| Crystal | Symmetry | Case | lab value | Method | Volume [Å³/atom] |
|---|---|---|---|---|---|
| monoclinic CdZn3S3Se | #8 | -0.8% (001) biaxial strain | - | LDA | 20.4 |
| monoclinic In3Ga3NAs5 | #6 | - | - | PET-OMat-S (machine-learned potential) | 24.1 |
| Mo2GaC MAX phase | #194 | -3.6% (11-20) biaxial strain | - | PET-OMat-S (machine-learned potential) | 13.0 |
| orthorhombic perovskite BTO | - | at p = 4 GPa | BaTiO3 (Amm2) at ambient pressure: volume 12.85 Å³/atom (diffraction) | revPBE | 13.3 |
| rhombohedral Nb3Ta3PtAl | #146 | +2.25% (0001) biaxial strain | - | r2SCAN | 17.7 |
| orthorhombic SnTi3O8 | #65 | - | - | GFN1-xTB (tight binding) | 9.2 |
| antifluorite magnesium stannide | - | - | volume 25.80 Å³/atom (diffraction) | PW91 | 26.2 |
| tetragonal PbMg4Se5 | #139 | at p = 3 GPa | - | optB88-vdW | 22.3 |
| monoclinic In7AlP2As6 | #6 | at p = 4 GPa | - | PET-OMat-S (machine-learned potential) | 26.2 |
| rhombohedral perovskite potassium niobate | - | at p = 4 GPa | KNbO3 (P4mm) at ambient pressure: volume 12.98 Å³/atom (diffraction) | SevenNet-0 (machine-learned potential) | 13.2 |
| orthorhombic CsTeSeO6 | #74 | - | - | SevenNet-l3i5 (machine-learned potential) | 14.9 |
| monoclinic thallium(I) carbonate | #12 | +1.5% (010) biaxial strain | - | r2SCAN | 17.6 |
| rhombohedral ordered Si0.5Ge0.25Sn0.25 | #160 | uniaxial strain ε = +1% along [0001] | - | PBEsol | 24.5 |
| tetragonal Pb2HfSnO6 | #107 | - | - | MACE-MPA-0+D3(BJ) (machine-learned potential) | 14.1 |
| C11b molybdenum digermanide | - | - | MoGe2 (Pnma): volume 15.65 Å³/atom (diffraction) | PBEsol | 14.9 |
| Sn2SiGeTe8 | Pmmm | - | - | PBEsol | 31.6 |
| monoclinic ordered W0.5Mo0.5Te2 | #8 | uniaxial strain ε = -1.6% along [010] | - | rev-vdW-DF2 | 25.4 |
| cubic manganese | #225 | - | Mn (I-43m): volume 12.20 Å³/atom (diffraction) | PBEsol | 10.4 |
| InGaO3 | P63/mmc | +0.8% biaxial strain in the (0001) plane | unstrained InGaO3 (P63/mmc): volume 11.42 Å³/atom (diffraction) | r2SCAN | 11.6 |
| trigonal ScIn2BN4 | #156 | - | - | LDA | 12.7 |
| trigonal TaMoN2 | #164 | - | - | PBEsol | 10.2 |
| tetragonal ordered Sn0.5Ge0.5Pb3 | #111 | - | - | PBE | 40.3 |
| trigonal titanium carbide | #156 | - | TiC (Fm-3m): volume 10.13 Å³/atom (diffraction) | PBE | 11.4 |
| tetragonal MnPtAs | #131 | - | - | rev-vdW-DF2 | 18.1 |